DFT results

Within PBE+D3(BJ), a two-dimensional crystal of Bi2Sb2STeSe4 (Pm) (2 monolayers) (remark: doubtful) is found to have an ionization potential of 5.65 eV. The (11-20) surface of PbSnTe2 (R-3m) (4.5 Å film) was studied in CHGNet 0.3.0 (machine-learned potential), where its surface energy equals 0.12 J/m². Within r2SCAN, a neutral Hf monovacancy in HfZr2TiSi4 (Pm) (32-atom host supercell) is found to have a density of states within about 0.4 eV of the Fermi level of 0.401 states/eV per atom. Within SevenNet-l3i5 (machine-learned potential), Cs4F2ICl (P4/m) is found to have an energy of formation of -2.17 eV per atom. Within LDA, SnO2 (P42/nmc) (remark: doubtful: it includes the strain energy of another functional's geometry) is found to have an energy of formation of -1.79 eV per atom. As measured, SnO2 (tetragonal, P42/mnm) has a formation enthalpy of -581 kJ/mol (293 K). BaZrTe6 (Amm2) was studied in PBE+D3(BJ), where its lattice constant a equals 4.307 Å, its lattice constant b equals 4.325 Å and its lattice constant c equals 26.02 Å. A neutral Ba monovacancy in BaS2 (C2/c) (24-atom host supercell) was studied in AM05 (remark: doubtful: the moment doesn't fit the electron count, so bands are partly filled on this k-mesh), where its net spin moment of the cell equals 1.72 μB and its largest spin moment on one atom equals 0.171 μB. Within SCAN, the (010) surface of NbVO5 (Cm) (3.7 Å thin film) (remark: doubtful: it includes the strain energy of another functional's geometry) is found to have a surface energy of 0.60 J/m². The (010) surface of TiPtCuAl3 (Amm2) (5.5 Å thin film) was studied in PET-OMat-S (machine-learned potential), where its surface energy equals 1.68 J/m². skippenite (Bi2Se2Te) (R-3m) was studied in PBE+D3(BJ), where its lattice constant a equals 4.229 Å, its lattice constant c equals 28.84 Å, its density equals 7.847 g/cm³, its mean distance to the nearest neighbour equals 2.947 Å and its mean spacing of the layers equals 9.612 Å. As measured, Bi2Se2Te (R-3m) has a = 4.218, c = 29.24 Å (tetradymite type) and a density of 7.94 g/cm³ (tetradymite structure, from X-ray cell). hexagonal YPdAl (P-62m) was studied in PBE, where its volume equals 20.1 Å³ per atom. The (100) surface of AuSn2 (Pbca) (10.6 Å thin film) was studied in r2SCAN (remark: doubtful: it includes the strain energy of another functional's geometry), where its surface energy equals 0.62 J/m². The (10-11) surface of CaAl2Ge2 (P-3m1) (13.0 Å thin film) was studied in PBEsol, where its density of states within about 0.2 eV of the Fermi level equals 0.071 states/eV per atom. Li2HOI (Pnma) was studied in PBEsol, where its volume equals 18.7 Å³ per atom. In experiments on it, the volume is 19.12 Å³/atom (diffraction). A neutral N monovacancy (next to 3 Ti and 3 Zr) in HfZrTiN3 (P3m1) (relative to the pure elements, supercell of 24 atoms) was studied in PBEsol, where its defect formation energy equals 3.24 eV. The (11-20) surface of BAlSb2 (R3m) (8.1 Å film) was studied in PBE, where its surface energy equals 0.43 J/m². Within rev-vdW-DF2, MnFeP2S6 (C2) is found to have a density of states within about 0.2 eV of the Fermi level of 0.716 states/eV per atom, a spin polarisation near the Fermi level of -3.73 % and a largest spin moment on one atom of 3.862 μB. A neutral Rh self-interstitial in Al2Rh (P4/mmm) (24-atom supercell, Al-rich conditions) was studied in MS2 (remark: doubtful: it includes the strain energy of another functional's geometry), where its defect formation energy equals -0.35 eV. Within PBE, a Bi substitutional on Te (site 2 of 5) in Mg6SeTe5 (P3m1) (dopant: Bi, 5%) (remark: doubtful: the moment doesn't fit the electron count, so bands are partly filled on this k-mesh) is found to have a net spin moment of the cell of 0.778 μB and a largest spin moment on one atom of 0.243 μB. A neutral Ti-on-Nb antisite in TiNbC2 (R-3m) (28-atom cell, from the pure elements) was studied in PBEsol (remark: doubtful: it includes the strain energy of another functional's geometry), where its defect formation energy equals -0.48 eV. Within r2SCAN, an As substitutional on Sn (site 1 of 2) in Pd3Ag2CuSn2 (Pmm2) (dopant: As, 25%) is found to have a lattice constant a of 4.649 Å, a lattice constant b of 5.802 Å, a lattice constant c of 4.841 Å, a mean distance from the doped site to its 12 nearest neighbours of 2.832 Å and a change in volume per atom of -1.130 %. Within PBEsol, alpha-quartz SiO2 (P3221) (remark: doubtful) is found to have a hole mass (harmonic mean over directions) of 3.292 m_e. Within PBEsol, the (11-20) surface of SnGe2SeTe2 (P3m1) (6.3 Å thin film) is found to have an electron affinity of 4.29 eV. The (110) surface of zincblende SnC (H-terminated 7.2 Å slab) was studied in WC, where its electron affinity equals 2.38 eV.